When Ru5Co2Ni5 (No. 12) (on the lattice of Fe5Co2Ni5) is calculated with r2SCAN, the D(E) averaged from about 0.4 eV below to about 0.4 eV above E_F is 1.101 states/eV per atom, the spin polarisation in the vicinity of the Fermi level is -6.03 % and the maximum local spin moment is 1.679 μ_B. When HgZn3STe3 (No. 160) (+1.5% biaxial strain in the (0001) plane) is calculated with r2SCAN, the strain energy is 3.418 meV/atom and the mean in-plane stress (negative in compression) is 1.337 GPa. We ran PBEsol on In8As7Sb (P-4m2) (+2.4% biaxial strain in the (001) plane) and found that its mean atomic volume is 29.5 Å³ per atom. When WOBr2I2 (No. 2) is calculated with LDA, the D(E) averaged from about 0.4 eV below to about 0.4 eV above E_F is 0.299 states/eV per atom. We ran rVV10 on C2N2Se3 (No. 62) and found that its enthalpy of formation is 0.42 eV/atom. When Zr3Fe2Cu (No. 65) (-1% biaxial strain in the (001) plane) is calculated with r2SCAN, the cell parameter a is 4.497 Å, the b lattice parameter is 13.44 Å, the c-axis lattice parameter is 3.178 Å, the calculated density is 7.759 g cm⁻³, the mean distance to the closest neighbouring atom is 2.723 Å and the shortest Cu–X distance (X in the first shell) is 2.753 Å. We ran MACE-MPA-0 (machine-learned potential) on TiWAl6 (No. 12) (-0.5% uniaxial strain along [100]) and found that its mean atomic volume is 14.9 Å³ per atom. When Ba2RuHgN (No. 123) is calculated with r2SCAN, the C33 is 262.1 GPa, the C44 is 21.50 GPa, the ν (Hill average) is 0.293, the longitudinal sound speed in the polycrystalline material is 3.644 km/s, the transverse wave speed c_T in a polycrystalline solid is 1.972 km/s and the elastic Debye temperature θ_D is 221.7 K. When COTe (No. 160) (+1% uniaxial strain along [11-20]) is calculated with optB88-vdW (remark: doubtful: the differences between the cells may be largely numerical noise or rounding; without LO-TO splitting), the highest phonon wavenumber at q = 0 (without LO–TO splitting) is 1864 cm-1. When IrAuS4 (No. 10) (+1.5% biaxial strain in the (001) plane) is calculated with HSE06, the cell parameter a is 4.602 Å, the b lattice parameter is 3.604 Å, the c-axis lattice parameter is 6.989 Å, the calculated density is 7.413 g cm⁻³, the mean distance to the closest neighbouring atom is 2.284 Å and the shortest Ir–X distance (X in the first shell) is 2.361 Å. We ran PBEsol on Eu2Pt6Si (C2/m) and found that its lowest ω_opt(Γ) (< 0 if imaginary) is 62.72 cm-1. When Hf3NbO8 (P-4m2) (-2.25% biaxial strain in the (001) plane, other dimensions held) is calculated with r2SCAN (remark: doubtful: the average over energy may be far from the value at the Fermi level itself, and can even change the other way), the D(E) averaged from about 0.4 eV below to about 0.4 eV above E_F is 0.311 states/eV per atom. When Mg12Ag2AlGa (Cmmm) (+1% biaxial strain in the (001) plane) is calculated with PBEsol, the mean atomic volume is 20.5 Å³ per atom. We ran rMS-RPBEl on FeGaO4 (No. 14) (on the lattice of RuGaO4) and found that its maximum local spin moment is 2.221 μ_B. When Sr2Bi2O2S3 (No. 12) is calculated with HSE06, the calculated lowest direct band-gap energy E_dir is 2.191 eV. We ran PBEsol on Ta3Nb3W4Mo4 (Amm2) (Amm2 order with 67% unlike pairs) and found that its mean atomic volume is 16.3 Å³ per atom. When Ta2Ti2S6TeSe (No. 8) is calculated with r2SCAN, the mean atomic volume is 22.1 Å³ per atom. We ran WC on Cu3Bi (No. 139) (on the lattice of Ni3Bi) and found that its D(E) averaged from about 0.2 eV below to about 0.2 eV above E_F is 0.323 states/eV per atom and its mean Fermi velocity ⟨v_F⟩ is 9.017 10⁵ m/s. We ran r2SCAN on Fe2MnB2 (No. 127) (remark: doubtful; without LO-TO splitting) and found that its highest phonon wavenumber at q = 0 (without LO–TO splitting) is 735 cm-1. Experiment gives NbSe2 (P63/mmc) a volume of 21.44 Å³/atom (diffraction). We ran GFN1-xTB (tight binding) on 2H-NbSe2 (P63/mmc) and found that its mean atomic volume is 17.8 Å³ per atom. We ran r²SCAN+rVV10 on Sn2HfSSe5 (No. 156) and found that its calculated density is 6.089 g cm⁻³, its mean distance to the closest neighbouring atom is 2.668 Å, its cell parameter a is 3.778 Å, its c-axis lattice parameter is 18.59 Å and its Hf-site bond length averaged over the 6 nearest neighbours is 2.625 Å. We ran PBEsol on MgMnSi (No. 129) (-1.2% uniaxial strain along [001]) and found that its D(E) averaged from about 0.2 eV below to about 0.2 eV above E_F is 0.529 states/eV per atom, its spin polarisation in the vicinity of the Fermi level is -11.43 %, its maximum local spin moment is 1.773 μ_B, its MAE (positive for easy axis) is 0.077 meV/atom, its magnetocrystalline anisotropy energy density (positive for an easy axis) is 0.826 MJ/m³ and its orbital moment of the most magnetic element is 0.025 μ_B. We ran r2SCAN on BaVP2 (No. 129) and found that its maximum local spin moment is 1.275 μ_B. We ran r2SCAN on CoNiSi2 (No. 4) (remark: doubtful: the average over energy may be far from the value at the Fermi level itself, and can even change the other way) and found that its D(E) averaged from about 0.2 eV below to about 0.2 eV above E_F is 0.388 states/eV per atom. We ran r2SCAN on Ba2CdGe2O7 (No. 113) and found that its m_h* (harmonic average over directions) is 2.878 m_0. We ran TM on Nb5MoCo4 (No. 123) (-1% biaxial strain in the (001) plane) and found that its D(E) averaged from about 0.2 eV below to about 0.2 eV above E_F is 1.175 states/eV per atom. When Ge6S5 (C2/m) is calculated with HSE06, the calculated VBM–CBM gap is 0.00 eV. When BaSnF6 (barium hexafluorostannate) (No. 225) (-0.8% biaxial strain in the (111) plane) is calculated with G0W0+BSE, the E_B of the lowest-lying direct exciton is 3.328 eV, the lowest bright exciton energy is 7.895 eV and the n_BSE(589 nm) is 1.355. When Ba2LaTaO6 (R-3) is calculated with GW (G₀W₀@PBE) (remark: doubtful: the cells may differ in a second way, such as a distortion that only some of them made, so their differences needn't come from the stated change), the calculated VBM–CBM gap is 5.06 eV. When InAl5P2As4 (No. 156) (-0.5% biaxial strain in the (0001) plane) is calculated with r²SCAN+D3(BJ), the strong-absorption onset (α = 10 μm⁻¹) is 3.024 eV, the reflectance R at λ = 589 nm is 28.23 %, the 589 nm refractive index is 3.266, the Im(ñ) at 589 nm is 0.070, the 193 nm refractive index is 1.525 and the Im(ñ) at 193 nm is 2.826. When RbLi2SbCl6 (No. 148) is calculated with PBEsol, the enthalpy of formation is -1.53 eV/atom. We ran mBEEF on CoNi8CuSn2 (P3m1) and found that its D(E) averaged from about 0.4 eV below to about 0.4 eV above E_F is 0.763 states/eV per atom, its spin polarisation in the vicinity of the Fermi level is -38.42 % and its maximum local spin moment is 2.080 μ_B.